Calculated properties

| compound | symmetry | system | theory | remark | result | expt. |
|---|---|---|---|---|---|---|
| Ga4Al3P2As5 | Imm2 | at p = 4 GPa | r2SCAN+rVV10 | - | calculated band gap 1.59 eV | - |
| MgCd4S4Te | R3m | uniaxial [0001] strain of +2.4% | HSE06 hybrid DFT | - | lattice constant a 4.198 Å; lattice constant c 52.98 Å; density 4.498 g/cm³; mean distance to the nearest neighbour 2.564 Å; shortest distance from Cd to its first shell of neighbours 2.550 Å; longest distance from Cd to its first shell of neighbours 2.856 Å | - |
| potassium thallium indium fluoride KTlInF7 | Amm2 | - | HSE06 hybrid DFT | - | lattice constant a 4.234 Å; lattice constant b 6.806 Å; lattice constant c 11.08 Å; density 5.112 g/cm³; mean distance to the nearest neighbour 2.223 Å | - |
| Zn4Cd6SeSTe8 | P1 | +0.5% biaxial strain in the (001) plane | sX-LDA | - | calculated smallest direct gap 1.319 eV | - |
| Hg3Mg3SSe5 | P3m1 | - | DFT (PBEsol) | doubtful: the gap is so narrow that the bands may be crossed or inverted | calculated band gap 0.02 eV | - |
| ZnInGeAs3 | Cm | - | r2SCAN meta-GGA | - | density of states within about 0.2 eV of the Fermi level 0.013 states/eV per atom | - |
| Cr-Co compound CrCo2 | Cmcm | - | r2SCAN meta-GGA | - | longest distance from Cr to its first shell of neighbours 2.465 Å | - |
| GeSn3S5Te3 | P3m1 | - | r2SCAN+D3(BJ) | - | energy of formation -0.26 eV/atom | - |
| antiperovskite Yb3AlC | Pm-3m | - | SevenNet-0 (machine-learned potential) | - | shear modulus (Hill average) 19.36 GPa; Young's modulus (Hill average) 48.87 GPa; elastic constant C11 70.68 GPa; elastic constant C12 16.07 GPa; elastic constant C44 15.33 GPa; Poisson's ratio (Hill average) 0.262 | - |
| mercury zinc sulfide Hg3Zn2S5 | Cm | - | r2SCAN meta-GGA | - | hole mass (harmonic mean over directions) 0.226 m_e | - |
| scandium sulfide Sc3S4 | C2/m | -2.25% biaxial (010) strain at constant perpendicular cell length | DFT (PBEsol) | - | density of states within about 0.2 eV of the Fermi level 0.263 states/eV per atom; energy relative to the unstrained cell 11.52 meV/atom; mean in-plane stress, positive in tension -4.300 GPa | - |
| yttrium cobalt nickel silicide Y2CoNi4Si3 | P-4m2 | at p = 2 GPa | DFT-LDA | - | density of states within about 0.2 eV of the Fermi level 0.861 states/eV per atom; spin polarisation near the Fermi level -20.64 %; largest spin moment on one atom 1.256 μB | - |
| La2TaNbN4O2 | Pm | - | MACE-MPA-0 (machine-learned potential) | - | lowest optical phonon at the zone centre (negative if imaginary) 70.92 cm⁻¹ | - |
| Pd4CuAgSn2 | P4/nmm | at 16 GPa | r2SCAN meta-GGA | - | volume 14.8 Å³/atom | - |
| iridium antimonide Ir7Sb | Fm-3m | in the Pt7Sb lattice | rSCAN | - | density of states within about 0.2 eV of the Fermi level 0.814 states/eV per atom | - |
| Mn-Ga compound Mn3Ga | Pmm2 | - | r2SCAN meta-GGA | - | density of states within about 0.2 eV of the Fermi level 0.663 states/eV per atom; mean Fermi velocity 3.511 10⁵ m/s; spin polarisation near the Fermi level -44.79 %; shear modulus (Hill average) 54.46 GPa; Young's modulus (Hill average) 132.9 GPa; largest spin moment on one atom 3.724 μB | Mn3Ga (I4/mmm): ordered moment = 2 μB (powder, for Mn, neutron diffraction) |